Calculated properties

According to HSE06 hybrid DFT, BaCoPtP2 (I-4m2) (remark: without LO-TO splitting) has a highest-frequency Γ mode without LO–TO splitting of 316 cm-1.

According to HSE06 hybrid DFT, Mg4Sb2O (I4/mmm, #139) (with the lattice vectors of Mg4Bi2O) (remark: without LO-TO splitting) has a highest-frequency Γ mode without LO–TO splitting of 360 cm-1.

At the PET-OMAD-S (machine-learned potential) level, MgCdRh2N2 (P4/mmm, #123) (remark: without LO-TO splitting) shows a highest-frequency Γ mode without LO–TO splitting of 706 cm-1.

According to PET-OMAD-S (machine-learned potential), Hf2In2N (R-3m) (at 8 GPa) (remark: without LO-TO splitting) has a highest-frequency Γ mode without LO–TO splitting of 549 cm-1.

At the PET-OMAD-S (machine-learned potential) level, MgSn2HgS4 (P2/m, #10) (remark: without LO-TO splitting) shows a highest-frequency Γ mode without LO–TO splitting of 249 cm-1.

According to r2SCAN meta-GGA, Rb5AuI4 (I4/mmm, #139) (with the lattice vectors of Cs5AuI4) (remark: without LO-TO splitting) has a highest-frequency Γ mode without LO–TO splitting of 75 cm-1.

According to HSE06 hybrid DFT, CoPtNi (Imm2, #44) (remark: without LO-TO splitting) has a highest-frequency Γ mode without LO–TO splitting of 228 cm-1.

At the PET-OMAD-S (machine-learned potential) level, Ca3PCl3 perovskite (remark: without LO-TO splitting) shows a highest-frequency Γ mode without LO–TO splitting of 274 cm-1.

At the PET-OMat-S (machine-learned potential) level, SrZnSeO5 (C2/c, #15) (remark: without LO-TO splitting) shows a highest-frequency Γ mode without LO–TO splitting of 662 cm-1.

At the DFT (PBEsol) level, Y2CuZnAs2O2 (P-4m2, #115) ((110) in-plane biaxial strain of +2.4%, no out-of-plane cell relaxation) (remark: without LO-TO splitting) shows a highest-frequency Γ mode without LO–TO splitting of 523 cm-1.

When unstrained TiO2 (P42/mnm) is measured, the highest zone-centre phonon is 828 cm⁻¹ (300 K, polarised Raman). According to r2SCAN meta-GGA, baddeleyite-type titanium dioxide (ε_biax = -1.5% in the (001) plane) (remark: without LO-TO splitting) has a highest-frequency Γ mode without LO–TO splitting of 822 cm-1.

At the EAM (force field) level, Ti3Pb (Cmcm) (remark: without LO-TO splitting) shows a highest-frequency Γ mode without LO–TO splitting of 228 cm-1.